WMoPt2 [Pmmm] / DFT-PBEsol / average volume per atom 15.0 A^3/atom
epsilon-Au3In, at 6 GPa / DFT (r2SCAN) / average volume per atom 17.6 A^3/atom; vs measured: Au3In (Pmmn) at ambient pressure: volume 17.98 Å³/atom (diffraction)